Simulation summary

| compound | symmetry | system | theory | remark | result | experiment |
|---|---|---|---|---|---|---|
| Br4FeMn | P21212, orthorhombic | - | r2SCAN+U+rVV10 | - | density ρ 4.66 g/cm3; ΔE vs. competing phases 45 meV/atom | - |
| Rb3VO4 (rubidium orthovanadate) | P21, monoclinic | - | hybrid DFT (HSE06) | - | calculated min. direct gap 5.65 eV | - |
| Co2TiSi | Fm-3m | - | r2SCAN+rVV10 | - | maximum local magnetic moment 1.17 Bohr magnetons; magnetic polarization J 0.50 T; magnitude of the spin polarization at the Fermi level 100 %; energy of the lowest non-ferromagnetic order relative to the ferromagnetic state 145 meV per magnetic atom | saturation moment per atom 0.49 μB (L2_1 Heusler, 5 K, SQUID magnetometry) |
| Ba2O6SnZr | P4/mmm, tetragonal | - | G₀W₀@r2SCAN, before the exciton | - | calculated fundamental gap from G0W0 without electron–hole interaction 4.35 eV | - |
| F2OPb2 | P-3m1, trigonal | - | hybrid DFT (HSE06) | - | calculated min. direct gap 2.50 eV | - |
| Cu3O8ScSr4 | P4/mnc, tetragonal | - | DFT (r2SCAN) | - | average volume per atom 14.4 A^3/atom | - |
| Co2NiGa | P4/mmm | - | DFT (r2SCAN) | - | maximum local magnetic moment 1.83 Bohr magnetons; magnetic polarization J 0.00 T; magnitude of the spin polarization at the Fermi level 0.0 %; energy of the lowest non-ferromagnetic order relative to the ferromagnetic state -12 meV per magnetic atom | - |
| Fe4O11Sr4 | Cmmm, orthorhombic | - | r2SCAN+U | - | maximum local magnetic moment 3.84 Bohr magnetons; magnetic polarization J 0.00 T; energy of the lowest non-ferromagnetic order relative to the ferromagnetic state -119 meV per magnetic atom | ordered moment 3.55 μB (for Fe, the largest, as the other Fe site stays paramagnetic) |
| CrITe | I41md, tetragonal | transition: Curie | r2SCAN+rVV10 fit to orders | - | Weiss temperature θ from a fit to spin-configuration energies 521 K; magnon bandwidth from energy mapping 151 meV; spin stiffness D (fit to magnetic orderings) 127 meV Å² | - |
| CoCl3 | R-3 | - | r2SCAN+U | - | calculated bandgap 2.34 eV | - |
| Br3Li6N | I4/m, tetragonal | - | hybrid DFT (HSE06) | - | calculated bandgap 3.43 eV | - |
| AgCoS2 | R-3m, rhombohedral | gap: HSE06, wavelength: 2000, thickness: 500 | r2SCAN+rVV10 with independent particles and HSE06's gap, at 2000 nm | on HSE06's gap | refractive index at 2000 nm 3.19; 2000 nm birefringence 0.034 | - |
| BiMg7 | P-6m2, hexagonal | - | r2SCAN+rVV10 | - | average volume per atom 23.2 A^3/atom | - |
| Co4Fe3Nb | Im-3m, cubic | - | DFT (r2SCAN) | - | average volume per atom 12.2 A^3/atom | - |
| BaO6Si2Sr | P21, monoclinic | - | DFT (r2SCAN) | - | E_form -3.22 eV per atom | - |
| full-Heusler Ru2SiV | - | - | DFT (r2SCAN) | - | average volume per atom 12.8 A^3/atom | - |
| As5KTi4 | R-3m, rhombohedral | - | DFT-PBEsol | - | density ρ 5.23 g/cm3; Fermi-level density of states 0.35 per eV per atom | - |
| tetragonal La4310 | - | - | r2SCAN+U | - | average volume per atom 12.2 A^3/atom | La4Ni3O10 (Cmce): volume 12.16 Å³/atom (diffraction) |
| Ba14Er5NbO24 | R-3, rhombohedral | - | hybrid DFT (HSE06) | - | E_form -2.96 eV per atom | - |
| Li4Mg3V2N6 | C2/m | - | hybrid DFT (HSE06) | - | calculated min. direct gap 2.07 eV | - |
| CuCl2 (copper(II) chloride) | P21/c, monoclinic | - | r2SCAN+rVV10 | - | average volume per atom 20.5 A^3/atom | CuCl2 (C2/m): volume 21.92 Å³/atom (diffraction) |
| ScTi2VZn2 | P4/mmm, tetragonal | - | DFT-PBE | - | magnetic moment per atom 0.00 μ_B/atom | - |
| PbTiBr6 | R-3 | - | r2SCAN+rVV10 | - | density ρ 5.05 g/cm3; E_coh 3.29 eV per atom | - |
| H3La2N | R3m, rhombohedral | - | DFT (r2SCAN) | - | density ρ 5.07 g/cm3; ΔE vs. competing phases 29 meV/atom; E_coh 4.25 eV per atom | - |
| Mn3AsBr3 | Pm-3m | - | r2SCAN+U | - | maximum local magnetic moment 4.53 Bohr magnetons; magnetic polarization J 0.00 T; energy of the lowest non-ferromagnetic order relative to the ferromagnetic state -32.8 meV per magnetic atom | - |
| Cs2NiSe2 | P-1, triclinic | - | r2SCAN+rVV10 | - | average volume per atom 33.3 A^3/atom | - |
| Br8Ca3Cs2 | R-3m, rhombohedral | - | DFT (r2SCAN) | - | density ρ 2.90 g/cm3; ΔE vs. competing phases 85 meV/atom; E_coh 3.59 eV per atom | - |
| N3RuSr3 | P63/m, hexagonal | - | DFT (r2SCAN) | - | E_form -0.72 eV per atom | - |
| Ni2O7Rb4 | P-3m1, trigonal | - | DFT (r2SCAN) | - | average volume per atom 18.2 A^3/atom | - |
| SrCrO4 (strontium chromate) | P6222, hexagonal | - | DFT (r2SCAN) | - | E_form -2.52 eV per atom | SrCrO4 (monoclinic, P21/c): formation enthalpy -1435 kJ/mol, or -2.479 eV/atom |
| BaCo2O4 | Cmc21 | - | r2SCAN+U | - | magnetic moment per atom 0.00 μ_B/atom | - |
| Ba2Cl6Mn | R-3, rhombohedral | - | r2SCAN+U | - | magnetic moment per atom 0.00 μ_B/atom | - |